Computed values

r2SCAN meta-GGA gives GeRuO4 (P-421m) a maximum local moment m<sub>max</sub> of 0.93 μB, a μ_0M_s of 0.00 T and a Fermi-level spin polarization magnitude of 0.00 %.
r2SCAN+D4 predicts that VTe2 (P-3m1) has a crystallographic density D<sub>x</sub> of 6.48 g cm⁻³, a formation energy with respect to competing phases of 100 meV atom⁻¹ and a Fermi-level density of states of 0.48 per eV per atom.
r2SCAN meta-GGA gives a (0001)-oriented surface of Sr<sub>4</sub>Tc<sub>5</sub>O<sub>15</sub> (R-3m, No. 166) a surface energy of 1.4 J m-2.
revTPSS gives MnP-type IrSi (Pnma) a formation energy per atom of -0.7 eV per atom. Experimentally, IrSi (Pnma) has a formation enthalpy of -129 kJ/mol.